Experiment gives Fe (Fm-3m) a C12 of 122 GPa (γ (fcc), single crystal, 1428 K, adiabatic, approximate), a C44 of 77 GPa (fcc, 1428 K) and an ordered moment of 0.7 μB (γ, for Fe, neutron diffraction). GGA-PBE gives fcc iron (remark: not the ground state) a C12 of 142.8 GPa, a C44 of 178.9 GPa and a highest spin magnetic moment among all atomic sites of 1.105 μB. In experiments on Ni (Fm-3m), the C12 is 150 GPa (rounded values), the C44 is 124.7 GPa (fcc), the ordered moment is 0.6 μB (fcc, for Ni, 0 K, neutron diffraction), the Poisson's ratio is 0.3 (fcc), the longitudinal speed of sound is 6.04 km/s (polycrystal, 295 K) and the transverse speed of sound is 3000 m/s (298 K). PW91 gives fcc nickel a C12 of 158.2 GPa, a C44 of 124.4 GPa, a highest spin magnetic moment among all atomic sites of 0.655 μB, a Poisson's ratio (Hill) of 0.299, a longitudinal wave speed cL in a polycrystal of 5.958 km s⁻¹ and a polycrystalline transverse sound velocity of 3.188 km s⁻¹. When Co (Fm-3m) is measured, the C12 is 160 GPa (298 K), the C44 is 92 GPa (298 K) and the Poisson's ratio is 0.337 (β (fcc), 298 K). When Co (cubic close-packed (fcc), nanocrystalline, Fm-3m) is measured, the ordered moment is 1.8 μB (film, 21.6 nm, for Co, 300 K, SQUID magnetometry). When Co (fcc + hcp) is measured, the transverse speed of sound is 2.98 km/s (polycrystal, cast, mixed 33% fcc and 67% hcp). When Co (hcp, P63/mmc) is measured, the longitudinal speed of sound is 5798 m/s, or 5.798 km/s (polycrystal). GGA-PBE gives Co [Fm-3m] a C12 of 174.8 GPa, a C44 of 146.1 GPa, a highest spin magnetic moment among all atomic sites of 1.643 μB, a Poisson's ratio (Hill) of 0.295, a longitudinal wave speed cL in a polycrystal of 6.227 km s⁻¹ and a polycrystalline transverse sound velocity of 3.356 km s⁻¹.